Simulation summary

With rVV10, we obtain for RuPBr (space group P-6m2) (at 1.5 GPa) a near-Fermi-level density of states (DOS, window half-width ≈ 0.2 eV) of 0.607 states/eV per atom, a spin polarization ratio near the Fermi energy of 11.97 % and a highest spin magnetic moment among all atomic sites of 2.734 μB.
Calculations on Pt6TiSi2 (space group No. 174) (-3% biaxial strain in the (0001) plane, other dimensions held) with DFT-PBE yield a theoretical Eg of 0.00 eV.
With rev-vdW-DF2, we obtain for ordered W0.25Mo0.75S2 (space group No. 25) (+3% biaxial strain in the (010) plane) an atomic volume of 18.8 A^3/atom.
Calculations on ordered MgS0.5Se0.5 (space group No. 123) (+1.5% uniaxial strain along [110]) with DFT-PBEsol yield a cell parameter a of 3.785 Å, a c-axis lattice parameter of 5.299 Å, a density of 3.494 g/cm^3, an average nearest-neighbor distance ⟨dNN⟩ of 2.649 Å, a shortest bond length from Se to its first coordination sphere of 2.649 Å and a maximum first-shell Se–neighbour separation r_max of 2.700 Å.
Calculations on ordered Hf0.4Zr0.6N (space group No. 166) with DFT-PBE yield a near-Fermi-level density of states (DOS, window half-width ≈ 0.2 eV) of 0.338 states/eV per atom.
Calculations on RePtSb (space group No. 216) with DFT-PBEsol yield a lowest optical phonon frequency at Γ (imaginary shown as negative) of 109.8 cm-1.
With DFT-PBEsol, we obtain for ordered W0.5Mo0.5O3 (space group No. 103) an atomic volume of 13.5 A^3/atom.
With DFT-PBEsol, we obtain for alpha-Fe a total magnetic moment per atom of 2.15 μB per atom. In the lab, it shows a saturation moment per atom of 2.22 μB (ground state).
Calculations on VCo6Ge3Si3 (space group No. 183) with DFT-PBE yield a near-Fermi-level density of states (DOS, window half-width ≈ 0.4 eV) of 0.730 states/eV per atom, a spin polarization ratio near the Fermi energy of 2.15 % and a highest spin magnetic moment among all atomic sites of 0.498 μB.
Calculations on a 2D sheet of MnBi2S4 with WC yield an ionization potential (IP) of 5.46 eV.
With SevenNet-0 (machine-learned potential), we obtain for LiMnO2 (space group No. 13) an atomic volume of 9.7 A^3/atom. In experiments on LiMnO2 (Pmmn), the volume is 9.26 Å³/atom (diffraction).
With SevenNet-0 (machine-learned potential), we obtain for Ga4Al2N5As (space group No. 156) (remark: without LO-TO splitting) a top zone-centre optical mode of 723 cm-1.
With DFT-PBEsol, we obtain for rocksalt YSe (-2% biaxial strain in the (001) plane) a lowest optical phonon frequency at Γ (imaginary shown as negative) of 205.6 cm-1.
Calculations on γ-TiAl with MACE-MPA-0 (machine-learned potential) yield an energy relative to the P-6m2 phase of -152.2 meV atom⁻¹.
With DFT-PBE, we obtain for Dy4Co3Ga16 (space group No. 123) an E_form of -0.51 eV per atom.
Calculations on Pb2GaTaN4 (space group P4mm) with MACE-MPA-0+D3(BJ) (machine-learned potential) yield an E_form of -0.24 eV per atom.
Calculations on FeNiHgPb (space group P4mm) with DFT-PBEsol yield a total magnetic moment per atom of 0.66 μB per atom.
Calculations on Sc4InN5 (space group R-3m) (+3% biaxial strain in the (0001) plane) with DFT-PBEsol yield a theoretical lowest direct bandgap of 1.487 eV.
Calculations on Hf3Ge2 (space group P63/mmc) with DFT-PBE yield an E_form of -0.10 eV per atom.
Calculations on Ni3Cu (space group Cmmm) with DFT-PBE yield a total magnetic moment per atom of 0.38 μB per atom.
Calculations on Ru4Pt (space group P-3m1) with DFT-PBE yield a near-Fermi-level density of states (DOS, window half-width ≈ 0.2 eV) of 0.992 states/eV per atom.
Calculations on Al3PAs2 (space group No. 119) (+2.25% uniaxial strain along [100], other dimensions held) with DFT (LDA) yield a lowest optical phonon frequency at Γ (imaginary shown as negative) of 92.00 cm-1, an average high-frequency dielectric constant of 9.221 and a directionally averaged long-wavelength refractive index of 3.037.
Calculations on rock-salt MnTe (space group Fm-3m) with DFT-PBE (remark: not the ground state) yield a total magnetic moment per atom of 2.28 μB per atom.
With SevenNet-l3i5 (machine-learned potential), we obtain for CoNi3Ge2Si2 (space group No. 6) an E_form of -0.41 eV per atom.